CsYTeSe in R3m
functional: r2SCAN+rVV10
average volume per atom: 35.4 Å³/atom

double perovskite MoCoBa2O6
functional: r2SCAN+U shifted to the HSE06 gap
absorption threshold for vertical transitions at α = 10 μm⁻¹: 3.21 eV
589 nm absorption coefficient due to k-conserving transitions: 0.00 per μm
ideal PCE at 0.5 μm absorber thickness (direct transitions only): 4.0 %

Cu2Ni3La in Cmmm
functional: r²SCAN
5d-projected local density of states at the Fermi level per eV per lanthanum atom: 0.38
4f-projected local density of states at the Fermi level per eV per lanthanum atom: 0.044
3d-projected local density of states at the Fermi level per eV per nickel atom: 0.55
3d-projected local density of states at the Fermi level per eV per copper atom: 0.11

PtPd2Ca2 in Immm
functional: r²SCAN
smallest palladium–palladium separation d_min: 2.63 angstrom
Pd–Pt nearest-neighbor distance: 2.66 angstrom
Ca–Pd nearest-neighbor distance: 2.90 angstrom

NpAgCl6 in R-3
functional: r2SCAN+rVV10
average volume per atom: 26.2 Å³/atom

In3Au3Sr in Pmmn
functional: r²SCAN
absorption cross section per unit volume of a small sphere in water from 400 to 700 nm: 18 μm²/μm³
absorption cross section per unit volume of a small sphere in water from 700 to 1350 nm: 3.5 μm²/μm³

PtPd6Ta in I4/mmm
functional: r²SCAN
remark: metallic, and in good metals electrons carry most of the heat
bulk modulus divided by modulus of rigidity: 2.51
v_l: 4.77 km/s
transverse speed of sound: 2.43 km/s
average speed of sound: 2.73 km/s
θ_D: 328 K
minimum lattice thermal conductivity κ_min: 0.87 W m-1 K-1

Ga3CuNb2 in P63/mmc
functional: r²SCAN
ε′(633 nm): 10
imaginary part of the dielectric function at 633 nm: 24

W2Zr2C3 in C2/m
functional: r²SCAN
ε′(633 nm): 6.2
imaginary part of the dielectric function at 633 nm: 15

K7O2I2Br in I4/mmm
functional: r2SCAN+rVV10
avg. Bader vol. (K): 22.2 Å^3
avg. Bader vol. (O): 20.8 Å^3
avg. Bader vol. (I): 61.4 Å^3
avg. Bader vol. (Br): 48.4 Å^3

CsFeCl3·2H2O in Pcca
functional: r2SCAN+U
average volume per atom: 16.9 Å³/atom
observed: volume = 16.76 Å³/atom (diffraction)

NaBaSb in P-62m
functional: r2SCAN+rVV10
in-plane (ab) hole effective mass: 0.89 m_e
hole effective mass along [001]: 0.16 m_e

Au4Ag3Ge in I4/mmm
functional: r²SCAN
4d-projected local density of states at the Fermi level per eV per silver atom: 0.042
5d-projected local density of states at the Fermi level per eV per gold atom: 0.083
4s-projected local density of states at the Fermi level per eV per germanium atom: 0.062
4p-projected local density of states at the Fermi level per eV per germanium atom: 0.56

Ti3Sb in Cmcm
functional: r²SCAN
smallest titanium–titanium separation d_min: 2.73 angstrom
Ti–Sb nearest-neighbor distance: 2.82 angstrom

Pt2Si3 in Pnma
functional: r²SCAN
colour parameter L*: 76
colour parameter a*: -2
b* value: 7
C*_ab: 7

Ni6Co2W in C2/m
functional: r²SCAN
W spin moment magnitude (with SOC): 0.22 Bohr magnetons
Co spin moment magnitude (with SOC): 1.53 Bohr magnetons
total spin magnetization with SOC: 4.79 μB per formula unit

CsKAuSb in P21/m
functional: r2SCAN+rVV10
hole effective mass along the b axis: 1.3 m_e
hole effective mass m_h* at 18° from [100]: 1.5 m_e
valence-band hole effective mass at an angle of 18° to the reciprocal axis c*: 2.9 m_e

RuK2Cl4F2 in C2/m
functional: r²SCAN
avg. Bader vol. (K): 21.1 Å^3
avg. Bader vol. (Ru): 11.8 Å^3
avg. Bader vol. (Cl): 29.0 Å^3
avg. Bader vol. (F): 16.0 Å^3

Ag3Gd2CsTe5 in Cmcm
functional: r2SCAN+rVV10 shifted to the HSE06 gap
calculated energy difference ΔE (absorption onset minus band gap): 0.28 eV
absorption threshold for vertical transitions at α = 10 μm⁻¹: 2.37 eV
589 nm absorption coefficient due to k-conserving transitions: 4.0 per μm
ideal PCE at 0.5 μm absorber thickness (direct transitions only): 21.2 %

Cu3Ba7 in P63mc
functional: r²SCAN
total magnetic moment per atom: 0.03 μB per atom

NiBa2Te3O12 in R-3m
functional: HSE06
calculated E_g: 2.85 eV

AgPd2Mo in P4/mmm
functional: r²SCAN
absorption cross section per unit volume of a small sphere in water from 400 to 700 nm: 12 μm²/μm³
absorption cross section per unit volume of a small sphere in water from 700 to 1350 nm: 4.2 μm²/μm³

PtPbTeO6 in P-31c
functional: r²SCAN
calculated direct band gap with SOC: 2.06 eV

K6Na3GaSb4 in P63/mmc
functional: r2SCAN+rVV10
Bader partial charge averaged over K sites: 0.73 e
Bader partial charge averaged over Na sites: 0.78 e
Bader partial charge averaged over Ga sites: 0.07 e
Bader partial charge averaged over Sb sites: -1.69 e

Tl2Ba in P63/mmc
functional: r²SCAN
G: 20.1 GPa
elastic modulus: 49.5 GPa
Poisson's ratio: 0.23
mass per unit volume: 8.73 g/cm^3
bulk modulus B: 29.5 GPa
universal anisotropy factor A_U: 0.51

CsPuGeSe3 in P21/m
functional: r2SCAN+rVV10
average volume per atom: 33.5 Å³/atom

Sn3Sb8 in R-3m, Mössbauer signal from 121Sb nuclei
functional: r2SCAN+rVV10
site-averaged isomer shift δ_IS (rel. to InSb): -2.03 mm/s

Hf2LaF11 in Ibam
functional: r²SCAN
CBM effective mass: 31.00 m_e

Zn2Ni4La in I4/mmm
functional: r²SCAN
plasma frequency ω_p: 3.86 eV
r.m.s. Fermi speed: 3.71 ×10⁵ m/s
resistivity–mean free path product (ρλ): 12.9 ×10⁻¹⁶ Ω m²
min. plasma freq.: 2.82 eV
maximum Drude plasma frequency: 4.29 eV
resistivity–mean free path product along the best axis: 10.6 ×10⁻¹⁶ Ω m²

WTi3N4 in Pm-3m
functional: r²SCAN
DOS at the Fermi level: 0.49 per eV per atom

GaCo in C2/m
functional: r²SCAN
volume scaling exponent of the magnetic moment: 2.51
bulk modulus B: 155 GPa

YSb3O9 in Cmcm
functional: r²SCAN
stiffness coefficient c11: 329 GPa
stiffness coefficient c12: 58.3 GPa
stiffness coefficient c13: 50.5 GPa
stiffness coefficient c22: 283 GPa
stiffness coefficient c23: 108 GPa
stiffness coefficient c33: 325 GPa